DFT (PBEsol) gives monoclinic Cd3Sn3BiAs2Sb3 (Cm, no. 8) a mean atomic volume of 32.4 Å³ per atom. r2SCAN+D3(BJ) predicts that 1T-HfS2 (P-3m1) (+3% shear strain between [1-100] and [11-20]) (remark: without LO-TO splitting) has a top zone-centre optical mode of 336 cm-1. Experimentally, unstrained HfS2 (1T, P-3m1) has a highest zone-centre phonon of 337.4 cm⁻¹ (single crystal, 300 K, Raman scattering). MEAM (force field) gives VPd7 (I4/mmm) (+2% uniaxial strain along [110]) (remark: without LO-TO splitting) a top zone-centre optical mode of 251 cm-1. PET-OMat-S (machine-learned potential) gives rhombohedral CaHfN2 (R-3m, no. 166) an E_form of -0.91 eV/atom. DFT (PBEsol) predicts that rhombohedral Al2B2P3Sb (R3m, no. 160) has a lowest zone-centre optic mode frequency (negative when imaginary) of 74.84 cm-1. DFT (PBEsol) gives monoclinic RbK2TlBr4 (P2/m, no. 10) a bulk elastic modulus of 16 GPa. MACE-MPA-0+D3(BJ) (machine-learned potential) gives M'-lutetium tantalate (P2/c, no. 13) a mean atomic volume of 11.8 Å³ per atom. As measured, LuTaO4 (P2/c) has a volume of 11.92 Å³/atom (diffraction). r2SCAN+rVV10 gives trigonal ordered ZnSe0.5Te0.5 (P3m1, no. 156) a computed VBM–CBM gap of 0.99 eV. Experimentally, ZnSe0.5Te0.5 (alloy, F-43m) has a band gap of 2.12 eV. DFT (PBEsol) gives B-type scandium oxide ([001] axis strained uniaxially by +0.75%) a lowest zone-centre optic mode frequency (negative when imaginary) of 113.9 cm-1, an orientationally averaged electronic relative permittivity εr,∞ of 5.067 and an orientationally averaged refractive index in the long-wavelength limit of 2.251. In experiments on unstrained Sc2O3 (Ia-3), the electronic permittivity is 4 (from n squared). In experiments on unstrained Sc2O3 (cubic, Ia-3), the refractive index is 1.9943 (at 589 nm). SevenNet-0 (machine-learned potential) gives Mg3SSeTe (Cm) a lowest zone-centre optic mode frequency (negative when imaginary) of 66.88 cm-1. PET-OMat-S (machine-learned potential) gives hexagonal Re2GaC (P63/mmc, no. 194) (remark: without LO-TO splitting) a top zone-centre optical mode of 665 cm-1. SevenNet-l3i5 (machine-learned potential) gives VTaC (R3m) (remark: without LO-TO splitting) a top zone-centre optical mode of 664 cm-1. optB88-vdW predicts that tetragonal Ag2InO4 (I41/a, no. 88) has an electronic density of states near the Fermi level (within about 0.4 eV) of 0.475 states/eV per atom. HSE12 gives Rb2MgCl4 (I4/mmm) a computed VBM–CBM gap of 6.66 eV. RS-DDH gives rhombohedral Zn2SnSiO6 (R3, no. 146) a computed VBM–CBM gap of 4.75 eV. rVV10 gives monoclinic InAlSe2Te (Cm, no. 8) (biaxial ε∥ = -1.6%, (001) plane) an electronic density of states near the Fermi level (within about 0.2 eV) of 0.140 states/eV per atom, a strain energy Es of 4.390 meV/atom and a mean biaxial stress (tension positive) of -1.631 GPa. r2SCAN+SOC predicts that orthorhombic Ti6Nb2VZn3 (Cmmm, no. 65) (biaxial ε∥ = +1.2%, (001) plane) has an electronic density of states near the Fermi level (within about 0.4 eV) of 1.269 states/eV per atom, a strain energy Es of 2.174 meV/atom and a mean biaxial stress (tension positive) of 1.627 GPa. HSE06+D3(BJ) predicts that trigonal Zr3Se4Te2 (P3m1, no. 156) has an E_form of -1.37 eV/atom. DFT (PBEsol) gives hexagonal ScSeH (P-6m2, no. 187) (remark: doubtful) a static k value of 21.1. r2SCAN meta-GGA gives GeSi4C4Sn (I-4) (+1.5% uniaxial strain along [001]) (remark: without LO-TO splitting) a top zone-centre optical mode of 757 cm-1. r2SCAN meta-GGA gives tetragonal Sc4PtIr3 (I4/mmm, no. 139) an E_form of -1.17 eV/atom. rVV10 predicts that monoclinic Te4Sb3AsCl4 (Cm, no. 8) has a shortest center-to-vertex distance in the Te coordination polyhedron of 2.761 angstrom and a distance from Te to its farthest first-shell neighbor of 3.053 angstrom. HSE06+D3(BJ) gives monoclinic MgVI4 (P2/m, no. 10) a mean atomic volume of 31.2 Å³ per atom. BEEF-vdW gives orthorhombic VNiSi (Imma, no. 74) (with the lattice vectors of NbNiSi) an electronic density of states near the Fermi level (within about 0.2 eV) of 0.966 states/eV per atom. SOGGA11-X gives rhombohedral Pb5SSe2Te2 (R-3m, no. 166) a computed direct band gap of 2.202 eV. HSE06 hybrid DFT predicts that rhombohedral BaCdBiBr (R-3m, no. 166) has a mean atomic volume of 36.4 Å³ per atom. DFT (PBEsol) gives rhombohedral InAl3P3Sb (R3m, no. 160) a computed VBM–CBM gap of 0.42 eV. DFT (PBEsol) predicts that MgLaPtGe2 (I-4m2) has a bulk elastic modulus of 102 GPa. r2SCAN meta-GGA gives InGa3Al2N6 (Pmm2) a mean atomic volume of 11.7 Å³ per atom. HSE06 hybrid DFT gives In3GaS4Te2 (P1) a computed VBM–CBM gap of 2.25 eV. RPA@r2SCAN predicts that 1T-germanium disulfide has a relative energy E_rel (reference: I-42d structure) of 125.6 meV/atom. DFT (PBEsol) gives trigonal Na2CdSTe (P3m1, no. 156) (strained +1.12% in shear between [1-100] and [0001]) (remark: without LO-TO splitting) a top zone-centre optical mode of 252 cm-1.